Computed values

With r2SCAN, we obtain for tetragonal tungsten bronze K2LaNb5O15 (space group P4/mbm, no. 127) (-2.4% biaxial strain in the (001) plane) a lattice parameter along the a axis of 12.32 Å, a c-axis length of 3.957 Å, a crystallographic density Dx of 5.095 g/cm3, an average nearest-neighbour interatomic distance of 2.038 Å, a minimum first-shell distance around O of 1.881 Å and a d_max from O to its first coordination shell of 2.000 Å.

With r2SCAN, we obtain for tetragonal Pd4Ni (space group I4/mmm, no. 139) a lattice parameter along the a axis of 2.742 Å, a c-axis length of 18.83 Å, a crystallographic density Dx of 11.36 g/cm3 and an average nearest-neighbour interatomic distance of 2.639 Å.

With r2SCAN, we obtain for monoclinic ordered CoSi0.5Ge0.5 (space group Cm, no. 8) a lattice parameter along the a axis of 11.18 Å, a unit-cell parameter b of 3.680 Å, a c-axis length of 4.830 Å, a crystallographic density Dx of 7.436 g/cm3, an average nearest-neighbour interatomic distance of 2.337 Å and a lattice angle β of the conventional cell of 100.8 degrees.

Calculations on monoclinic C13H11Br2N2Sb (space group Cm, no. 8) (+1% biaxial strain in the (001) plane) with r2SCAN yield a lattice parameter along the a axis of 8.094 Å, a unit-cell parameter b of 16.75 Å, a c-axis length of 5.682 Å, a crystallographic density Dx of 2.072 g/cm3, an average nearest-neighbour interatomic distance of 1.290 Å and a minimum first-shell distance around N of 1.327 Å. In experiments on C13H11Br2N2Sb (Cm), a = 7.781, b = 16.546, c = 5.573 Å (single crystal, 120 K, single-crystal X-ray diffraction, on the paper's own axes).

Calculations on GeBi2Se4 (space group R-3m) (+0.8% biaxial strain in the (0001) plane) with PBEsol yield a lattice parameter along the a axis of 3.890 Å, a c-axis length of 39.70 Å, a crystallographic density Dx of 7.724 g/cm3, an average nearest-neighbour interatomic distance of 2.788 Å, a minimum first-shell distance around Se of 2.685 Å and a d_max from Se to its first coordination shell of 2.995 Å.

With r2SCAN, we obtain for tetragonal zircon bismuth vanadate (space group I41/amd, no. 141) (+1.2% biaxial strain in the (001) plane) a lattice parameter along the a axis of 7.397 Å, a c-axis length of 6.407 Å, a crystallographic density Dx of 6.137 g/cm3, an average nearest-neighbour interatomic distance of 1.837 Å, a minimum first-shell distance around Bi of 2.421 Å and a d_max from Bi to its first coordination shell of 2.499 Å. Experimentally, unstrained BiVO4 (I41/amd) has a = 7.307, c = 6.466 Å. Experimentally, unstrained BiVO4 (dreyerite, I41/amd) has a density of 6.25 g/cm³ (X-ray).

With r2SCAN, we obtain for orthorhombic Ir5Au (space group Cmmm, no. 65) a lattice parameter along the a axis of 3.887 Å, a unit-cell parameter b of 11.78 Å, a c-axis length of 3.880 Å, a crystallographic density Dx of 21.64 g/cm3, an average nearest-neighbour interatomic distance of 2.687 Å and a minimum first-shell distance around Au of 2.746 Å.

Calculations on monoclinic TiGeO4 (space group C2/m, no. 12) (C2/m order with 25% unlike pairs) with r2SCAN yield a lattice parameter along the a axis of 10.05 Å, a unit-cell parameter b of 3.772 Å, a c-axis length of 7.473 Å, a crystallographic density Dx of 4.666 g/cm3, an average nearest-neighbour interatomic distance of 1.897 Å and a lattice angle β of the conventional cell of 112.1 degrees.